Compound	Symmetry	Case	experimental value	Theory	Result
(101̄1)-oriented Fe₂O₃ surface	#167	5.8 Å film	-	r2SCAN meta-GGA	density of states N(E) averaged over approximately EF ± 0.2 eV 0.362 states/eV per atom; spin polarization around the Fermi energy 24.52 %; largest local magnetic moment (spin contribution) 3.194 Bohr magnetons
beta-CsPbI₃	-	-	CsPbI3 (Pnma): formation enthalpy = -538.9 kJ/mol (solution calorimetry in DMSO)	PET-MAD-S 1.6 (machine-learned potential)	formation energy -1.3 eV per atom